PBEsol run on CV2 [P-3m1, no. 164] (remark: without LO-TO splitting) finished: highest phonon wavenumber at q = 0 (without LO–TO splitting) = 703 cm-1
PBEsol run on Re2Ag [Fmmm, no. 69] (remark: without LO-TO splitting) finished: highest phonon wavenumber at q = 0 (without LO–TO splitting) = 210 cm-1
MACE-MPA-0 (machine-learned potential) run on ordered Si0.125Ge0.875 [P-43m, no. 215], +2% biaxial strain in the (110) plane (remark: without LO-TO splitting) finished: highest phonon wavenumber at q = 0 (without LO–TO splitting) = 329 cm-1
PET-OMat-S (machine-learned potential) run on WSi2O6 [C222, no. 21] (remark: without LO-TO splitting) finished: highest phonon wavenumber at q = 0 (without LO–TO splitting) = 1043 cm-1
PET-MAD-S 1.6 (machine-learned potential) run on WS3 [P4/nmm, no. 129] (remark: without LO-TO splitting) finished: highest phonon wavenumber at q = 0 (without LO–TO splitting) = 539 cm-1
r²SCAN run on AgCrS2 [R3m, no. 160] (remark: without LO-TO splitting) finished: highest phonon wavenumber at q = 0 (without LO–TO splitting) = 385 cm-1
MACE-MPA-0 (machine-learned potential) run on P2O2Te [I4/mmm, no. 139] (remark: without LO-TO splitting) finished: highest phonon wavenumber at q = 0 (without LO–TO splitting) = 380 cm-1
PBEsol run on ordered Ga0.75Al0.25As [P3m1, no. 156], +0.75% uniaxial strain along [0001] (remark: without LO-TO splitting) finished: highest phonon wavenumber at q = 0 (without LO–TO splitting) = 360 cm-1
GFN1-xTB (tight binding) run on Ru7Co [Im-3m, no. 229] (remark: without LO-TO splitting) finished: highest phonon wavenumber at q = 0 (without LO–TO splitting) = 142 cm-1
MACE-MPA-0 (machine-learned potential) run on Sr2HfZrO6 [I4/m] (remark: without LO-TO splitting) finished: highest phonon wavenumber at q = 0 (without LO–TO splitting) = 775 cm-1
PBEsol run on ScHf2TaO8 [I-4, no. 82] (remark: without LO-TO splitting) finished: highest phonon wavenumber at q = 0 (without LO–TO splitting) = 792 cm-1
LDA run on GaSb, +2% uniaxial strain along [111] (remark: without LO-TO splitting) finished: highest phonon wavenumber at q = 0 (without LO–TO splitting) = 227 cm-1; vs experiment: GaSb (F-43m): highest zone-centre phonon 226 cm⁻¹ (by Raman scattering, on a bulk sample)
SevenNet-0+D3(BJ) (machine-learned potential) run on AlSe [C2/m, no. 12] (remark: without LO-TO splitting) finished: highest phonon wavenumber at q = 0 (without LO–TO splitting) = 443 cm-1
PBEsol run on ScPb2TaO6 [Amm2, no. 38] (remark: without LO-TO splitting) finished: highest phonon wavenumber at q = 0 (without LO–TO splitting) = 745 cm-1; vs experiment: ScPb2TaO6 (Fm-3m): highest zone-centre phonon 830 cm⁻¹ (Raman scattering)
PBE run on B2 NiAl (remark: without LO-TO splitting) finished: highest phonon wavenumber at q = 0 (without LO–TO splitting) = 282 cm-1
GFN1-xTB (tight binding) run on GeSi2 [Imm2], at 2 GPa (remark: without LO-TO splitting) finished: highest phonon wavenumber at q = 0 (without LO–TO splitting) = 454 cm-1
PBE run on ordered Cd0.5Zn0.5Se0.5Te0.5 [P3m1, no. 156], -3% uniaxial strain along [1-100] (remark: without LO-TO splitting) finished: highest phonon wavenumber at q = 0 (without LO–TO splitting) = 196 cm-1
PBEsol+D3(BJ) run on rock-salt NaBr, +3% uniaxial strain along [001], other dimensions held (remark: without LO-TO splitting) finished: highest phonon wavenumber at q = 0 (without LO–TO splitting) = 160 cm-1; vs experiment: NaBr (Fm-3m): highest zone-centre phonon 135 cm⁻¹ (film, far-infrared transmission)
r2SCAN+rVV10 run on Sb2Te3 [R-3m, no. 166], at 1.5 GPa (remark: without LO-TO splitting) finished: highest phonon wavenumber at q = 0 (without LO–TO splitting) = 176 cm-1; vs experiment: Sb2Te3 (R-3m) at ambient pressure: highest zone-centre phonon 166.4 cm⁻¹ (Raman)
PBE run on L10 AuCu [P4/mmm, no. 123], -1% biaxial strain in the (001) plane (remark: without LO-TO splitting) finished: highest phonon wavenumber at q = 0 (without LO–TO splitting) = 187 cm-1
PBE run on Cd3SeTe2 [P63mc, no. 186] (remark: without LO-TO splitting) finished: highest phonon wavenumber at q = 0 (without LO–TO splitting) = 180 cm-1
PET-OMAD-S (machine-learned potential) run on rock-salt TiN [Fm-3m], -0.5% uniaxial strain along [110] (remark: without LO-TO splitting) finished: highest phonon wavenumber at q = 0 (without LO–TO splitting) = 539 cm-1
SevenNet-0 (machine-learned potential) run on ordered Sn0.5Ge0.5C7 [Amm2, no. 38] (remark: without LO-TO splitting) finished: highest phonon wavenumber at q = 0 (without LO–TO splitting) = 1068 cm-1
PBE run on PbFCl-type BaHCl (remark: without LO-TO splitting) finished: highest phonon wavenumber at q = 0 (without LO–TO splitting) = 860 cm-1